Computed values

## monoclinic Ge2S3Se in Cm
r2SCAN and r2SCAN+rVV10 results
static k value: 6.3

## triclinic B2Mg2O5
r²SCAN results
static k value: 6.7
lab value: static permittivity = 6.6 (polycrystal, 97% dense, dielectric resonator)